First-principles data

PBEsol run on orthorhombic HfZr2SiO8 (Pmmn) finished: ΔH_f = -3.20 eV atom⁻¹
HSE06 run on hexagonal CeZnIn (P6_3/mmc) (remark: doubtful: the run may have ended in a false, metastable or unconverged electronic or spin state) finished: V/N = 24.1 Å^3/atom
LDA run on tetragonal LaMnTiSi2 (I-4m2) (remark: without LO-TO splitting) finished: maximum zone-center phonon frequency (no LO-TO splitting) = 394 cm-1
r²SCAN run on cubic KBaP (F-43m) finished: strong optical absorption onset E_onset at 10 μm⁻¹ = 2.303 eV, 589 nm reflectivity = 26.19 %, refractive index at a wavelength of 589 nm = 3.072, k at 589 nm = 0.259, k at 193 nm = 1.042
PET-OMat-S (machine-learned potential) run on VCu3 (Pm-3m) finished: V/N = 13.0 Å^3/atom
HSE06 run on tetragonal LuScCu2O2Se2 (P4mm) finished: calculated E_g^dir = 2.275 eV
HSE06 run on rhombohedral Ca4NiS6 (R-3c) finished: calculated bandgap energy = 1.01 eV
r²SCAN run on trigonal Ti3O (P-31c) finished: a-axis length = 5.139 Å, lattice parameter c = 9.487 Å, density = 4.885 g/cm³, ⟨d_NN⟩ = 2.113 Å; vs measured: a = 5.141, c = 9.533 Å (298 K)
PBEsol run on orthorhombic MnFe5CoNi (Immm), +3% biaxial strain parallel to (001), zero out-of-plane strain (remark: doubtful) finished: total energy per atom referenced to zero strain = 24.80 meV/atom
r²SCAN run on NbW2Mo4 (C2/m), at 16 GPa finished: a-axis length = 17.95 Å, b lattice parameter = 4.416 Å, lattice parameter c = 2.702 Å, density = 13.16 g/cm³, ⟨d_NN⟩ = 2.683 Å, minimum distance from Mo to its nearest neighbors = 2.672 Å
HSE06+D3(BJ) run on monoclinic Pd3TaTeSe7 (Pm), +2.4% uniaxial deformation along [001], cell otherwise fixed finished: average DOS within approximately ±0.4 eV of the Fermi level = 0.299 states/eV per atom, total energy per atom referenced to zero strain = 3.972 meV/atom, σ_uniaxial (tensile > 0) = 2.552 GPa
evGW@r2SCAN run on Rb2ReCl6 (Fm-3m) finished: strong optical absorption onset E_onset at 10 μm⁻¹ = 6.376 eV, 589 nm reflectivity = 7.024 %, refractive index at a wavelength of 589 nm = 1.721, k at 589 nm = 0.000, refractive index at a wavelength of 193 nm = 2.474, k at 193 nm = 0.213
PET-OMAD-S (machine-learned potential) run on trigonal SnGeC4 (P3m1) finished: V/N = 10.9 Å^3/atom
HSE06 run on trigonal RhC6N6H3 (P-31m), -2.4% biaxial strain parallel to (0001) finished: calculated E_g^dir = 7.131 eV, hole conductivity effective mass (directional harmonic mean) = 2.627 mₑ, total energy per atom referenced to zero strain = 1.015 meV/atom, mean in-plane stress (negative in compression) = -0.491 GPa
TPSS run on orthorhombic InAlPAs (Pmm2) finished: V/N = 24.6 Å^3/atom
WC run on tetragonal FePt6Ni (P4/mmm) finished: magnetic moment = 0.60 μB/atom
rVV10 run on C2HCl5 (Pnma), +2.4% uniaxial strain along [001] finished: calculated E_g^dir = 4.178 eV
r2SCAN+rVV10 run on trigonal Nb3MoSe2Te6 (P3m1) finished: density = 7.020 g/cm³, ⟨d_NN⟩ = 2.733 Å, a-axis length = 3.591 Å, lattice parameter c = 27.49 Å, ⟨d⟩ from the Nb site to its 6 NNs = 2.735 Å
PET-OMAD-S+D3(BJ) (machine-learned potential) run on KAuCl4 (P21/c) finished: V/N = 25.4 Å^3/atom; vs measured: volume = 27.61 Å³/atom (diffraction)
PBEsol run on tetragonal Ba5Bi2OTe (P4/mmm) finished: effective mass of electrons = 0.16 mₑ
r²SCAN run on PdF2-type CoF2, parallel spins finished: calculated bandgap energy = 0.00 eV
r²SCAN run on hexagonal Zr12AlSi5C6 (P-62m), lattice fixed to that of Nb12AlSi5C6 finished: calculated bandgap energy = 0.00 eV
WC run on orthorhombic NbCu2CoAl2 (Pmma) finished: average DOS within approximately ±0.4 eV of the Fermi level = 0.580 states/eV per atom
PBEsol run on Sc2AsSb (Imma) finished: ΔH_f = -1.15 eV atom⁻¹